Formula, Space group, System, lab value, Theory, Remark, Result
monoclinic CoFe2Ni3Pt2, C2/m, "substitutional Zn on the Fe site (Zn_Fe) (site 1 of 2), 12.5% Zn substitution", -, DFT-PBE, -, density of states within about 0.4 eV of the Fermi level 0.871 states/eV per atom; spin polarisation near the Fermi level -53.16 %; net spin moment of the cell 37.59 μB; largest spin moment on one atom 2.965 μB
MgCdSSe, P3m1, "(11-20) surface, 12.5 Å film", -, DFT (r2SCAN), -, calculated smallest direct gap 2.385 eV
orthorhombic S3Sb2, Pnma, -, volume 24.36 Å³/atom (diffraction), PBE+D3(BJ), -, volume 23.4 Å³/atom
trigonal BaCa2F6, P-3m1, -, -, SevenNet-l3i5 (machine-learned potential), without LO-TO splitting, highest zone-center phonon 366 cm-1
LiLa2RuO6, P21/c, "(010) surface, 11.6 Å film", -, r2SCAN+D3(BJ)-ATM, not the ground state; doubtful: it includes the strain energy of another functional's geometry, surface energy 1.43 J/m2
tetragonal HfSSi, P4/nmm, -, "band gap 0 eV (PbFCl-type tetragonal, metallic, no gap)", PW91, -, calculated band gap 0.00 eV
rhombohedral PbSeSnTe (11-20), R3m, film thickness 4.5 Å, -, PBE0@PBE, -, calculated smallest direct gap 2.369 eV
monoclinic AlIn6 (110), C2/m, film thickness 9.6 Å, -, DFT-PBE, -, mean distance to the nearest neighbour 2.979 Å; distance between the film's outermost nuclei 8.599 Å; shortest distance between two atoms 2.720 Å
NTi, -, "substitutional O on the N site (O_N), substituted fraction x = 1/16", -, DFT (LDA), doubtful: it includes the strain energy of another functional's geometry, substitution energy -1.42 eV
trigonal C3GeSn4 (11-20), P3m1, film thickness 3.8 Å, -, DFT-PBE, -, calculated band gap 0.63 eV
orthorhombic ordered Zr0.5Ti0.5Si2 (010), Amm2, film thickness 5.4 Å, -, DFT-PBEsol, -, density of states within about 0.2 eV of the Fermi level 0.810 states/eV per atom
cubic ordered Na0.25Li0.75H, Pm-3m, -, -, vdW-DF-cx, -, energy of mixing from NaH and LiH in the Fm-3m structure 53.28 meV/atom
monoclinic ordered In0.5Ga0.5Se, Cm, "two-dimensional (2D) nanosheet, 1-layer slab", -, r2SCAN+rVV10, doubtful, electron affinity 3.54 eV
orthorhombic CsLaTe3Zn, Cmcm, "neutral La vacancy defect (Vac_La), periodic cell with 36 atoms", -, HSE03, doubtful, net spin moment of the cell 3 μB
orthorhombic ordered Ta1.5Nb0.5O5, Amm2, "neutral O vacancy defect (Vac_O) (site 4 of 6), 28-atom cell, chemical potentials of the pure elements", -, MACE-MPA-0+D3(BJ) (machine-learned potential), -, formation energy 4.58 eV
MoS3Se3W2, -, "substitutional P on the Se site (P_Se) (site 3 of 3) in a sheet, 11.1% P substitution", -, DFT (LDA), doubtful, work function 5.65 eV
InGa2AlSb4, P1, "neutral Al-on-Ga antisite (site 1 of 2), 32-atom cell", -, DFT (r2SCAN), -, mean outward shift of the defect site's first shell of neighbours 0.011 Å; largest shift of a host atom 0.015 Å
monoclinic ordered MoS1.5Se0.5, Cm, -, -, HSE06@PBE, -, calculated smallest direct gap 1.891 eV
orthorhombic O4VW (010), Cmmm, film thickness 3.4 Å, -, DFT-PBE, -, surface energy 0.79 J/m2
AuGa2, -, "(111) surface slab, approx. thickness 14 Å, Sn instead of the outermost Ga", -, DFT-PBEsol, doubtful, work function 4.15 eV
trigonal Ni2Pd (11-20), P-3m1, film thickness 6.6 Å, -, DFT (r2SCAN), -, calculated band gap 0.00 eV
monoclinic Pd5PtSi3, Cm, "neutral Si antisite on the Pd site (Si_Pd) (site 2 of 3), periodic cell with 27 atoms", -, RPBE, -, density of states within about 0.4 eV of the Fermi level 0.240 states/eV per atom
calcite-type BInO3, -, "neutral B vacancy defect (Vac_B), periodic cell with 40 atoms", -, mBJ, -, net spin moment of the cell 3 μB; largest spin moment on one atom 0.914 μB
orthorhombic Ag3Al (100), Pmmn, film thickness 9.2 Å, -, r2SCAN+rVV10, doubtful: it includes the strain energy of another functional's geometry, surface energy 1.19 J/m2
trigonal SSe5Sn3, P31m, "two-dimensional (2D) nanosheet, 1-layer slab", -, r2SCAN+D3(BJ), doubtful, electron affinity 5.23 eV
tetragonal InLu2Pd2, P4/mbm, -, -, DFT (r2SCAN), -, volume 20.9 Å³/atom
monoclinic IrMo2O8Ru, P2/m, -, -, MACE-MPA-0 (machine-learned potential), doubtful: it relaxed to a cell whose proportions differ from the given one's by over 8%, volume 11.6 Å³/atom
monoclinic ordered GeSe0.5Te0.5, Cm, -, -, PET-OMat-S (machine-learned potential), -, lowest optical phonon at the zone centre (negative if imaginary) 70.43 cm⁻¹
tetragonal AlN3Sc2 (110), I4/mmm, film thickness 6.6 Å, -, DFT-PBE, -, surface energy 1.00 J/m2
trigonal ordered W0.75Mo0.25STe, P3m1, "neutral W vacancy defect (Vac_W) (site 2 of 3), periodic cell with 36 atoms", -, PBE+D3(BJ), -, mean outward shift of the defect site's first shell of neighbours 0.005 Å; largest shift of a host atom 0.187 Å
hexagonal Mg2PtSi, P6_3/mmc, -, "a = 4.254, c = 8.542 Å (diffraction)", DFT (LDA), -, lattice constant a 4.245 Å; lattice constant c 8.397 Å; density 6.887 g/cm³; mean distance to the nearest neighbour 2.625 Å; shortest distance between two atoms 2.451 Å
HfNF, F-43m, -, -, DFT-PBEsol, -, calculated smallest direct gap 4.116 eV